Calculated properties

As measured, Ba2BiSbO6 (R-3) has a volume of 15.66 Å³/atom (diffraction).
Task: estimate the r2SCAN result for rhombohedral Ba2BiSbO6 (space group R-3, rhombohedral).
Answer: volume 15.7 Å^3/atom

Task: estimate the vdW-DF result for CuAu-ordered Ga0.5Al0.5N (-1% biaxial strain in the (001) plane) (remark: without LO-TO splitting).
Answer: highest Γ-point phonon frequency 674 1/cm

Task: estimate the PET-OMat-S (machine-learned potential) result for a sheet of WSeTe (+0.5% biaxial strain in its plane) (remark: without LO-TO splitting).
Answer: highest Γ-point phonon frequency 274 1/cm

Task: estimate the RPBE result for CaMnF2I2 (space group R-3m).
Answer: net magnetization 0.83 μB/atom

Q: What does PET-OMat-S+D3(BJ) (machine-learned potential) give for triclinic Ga12P6As3BiSb2 (space group P1, triclinic)?
A: The formation energy is -0.22 eV/atom.

Task: estimate the non-SCC DFTB (tight binding) result for cubic Si5C3 (space group P-43m, cubic) (-3% biaxial strain in the (001) plane) (remark: without LO-TO splitting).
Answer: highest Γ-point phonon frequency 774 1/cm

Q: What does LDA give for tetragonal BaPd2Sb2 (space group P4/mmm, tetragonal) (-2% biaxial strain in the (001) plane)?
A: The density of states within about 0.2 eV of the Fermi energy is 0.528 states/eV per atom.

Q: What does revPBE give for rhombohedral InAlAsSb (space group R3m, rhombohedral) (+6.75% shear strain between [0001] and [11-20]) (remark: doubtful)?
A: The density of states within about 0.2 eV of the Fermi energy is 0.028 states/eV per atom.

Task: estimate the PBEsol result for orthorhombic TaNbAsP (space group Imm2, orthorhombic) (-0.8% biaxial strain in the (100) plane).
Answer: a-axis length 3.368 angstrom, cell length b 3.378 angstrom, c lattice constant 11.35 angstrom, calculated density 9.769 g/cm3, ⟨dNN⟩ 2.533 angstrom and shortest Nb nearest-neighbour distance 2.506 angstrom

Task: estimate the PBEsol result for rhombohedral nickel selenide (space group R-3m, rhombohedral).
Answer: net magnetization 0.00 μB/atom

Q: What does PBE give for rhombohedral germanium monosulfide (space group R3m, rhombohedral)?
A: The isotropic shear modulus μ (Hill approximation) is 27.82 GPa, the VRH Young's modulus is 67.53 GPa, the single-crystal elastic constant C11 is 105.5 GPa, the single-crystal elastic constant C12 is 28.56 GPa and the single-crystal elastic constant C13 is 24.19 GPa.

Q: What does GFN1-xTB (tight binding) give for InGa5P6 (space group P3m1)?
A: The minimum optical phonon frequency ω_min at the Γ point (imaginary modes negative) is 39.70 1/cm.

Task: estimate the WC result for HfZr2TiSi4 (space group Pm).
Answer: density of states within about 0.2 eV of the Fermi energy 0.284 states/eV per atom

Q: What does PBE give for tetragonal PZT 50/50 (space group I4/m, tetragonal) (remark: doubtful)?
A: The conduction-band effective mass is 0.84 mₑ.

Q: What does LDA give for YNiAl (space group P-62m) (remark: doubtful: it includes the strain energy of another functional's geometry)?
A: The formation energy is -0.62 eV/atom.

Task: estimate the PBE result for Ba2TiPbO6 (space group Amm2) (+1.5% biaxial strain in the (001) plane).
Answer: volume 15.5 Å^3/atom